Calculated properties

- HgNPSn(11-20) surface (P3m1), 7.9 Å film: HSEsol computed minimum vertical band gap 1.353 eV
- In2Ga2AlSb5 (indium gallium aluminum antimonide) (R3m), (11-20) surface, 4.5 Å film: HSE06 computed minimum vertical band gap 1.901 eV
- Ca4SiGe (P4/mmm), (101) surface, 16.4 Å film: PBE0@PBE computed minimum vertical band gap 1.832 eV
- CdHgSTe(11-20) surface (R3m), 4.4 Å film: HSE06 computed minimum vertical band gap 2.390 eV
- ordered Hf0.5Ti0.5O2(010) surface (P2_12_12), 5.1 Å film: r2SCAN computed minimum vertical band gap 3.359 eV
- ordered Ge0.5Si0.5O2 (P-42_1m): HSE06@PBE computed minimum vertical band gap 4.960 eV
- ordered In0.8Ga0.2P(11-20) surface (R3m), 6.1 Å film: PBE computed minimum vertical band gap 0.855 eV [experimental value: bulk In0.8Ga0.2P (alloy, F-43m): band gap = 1.54 eV (single crystal, 300 K, direct, absorption)]
- α-quartz O2Si(0001) surface, 9.1 Å film: r2SCAN computed minimum vertical band gap 4.364 eV [experimental value: bulk O2Si (P42/mnm): optical gap = 8.75 eV (single crystal, 290 K, optical absorption threshold)]
- ordered In0.5Ga0.5Se (P6_3mc): HSE06@PBE computed minimum vertical band gap 1.062 eV
- hexagonal Br3CdCs(10-10) surface, 19.8 Å film: r2SCAN computed minimum vertical band gap 3.657 eV [experimental value: bulk Br3CdCs (P63/mmc): optical gap = 4.1 eV (experimental value quoted from earlier work)]
- MoSSe (Cm), 2D sheet, 4 layers: GLLB-SC computed minimum vertical band gap 1.827 eV
- PbSnOF2 (Pmmn): PBEsol computed minimum vertical band gap 2.127 eV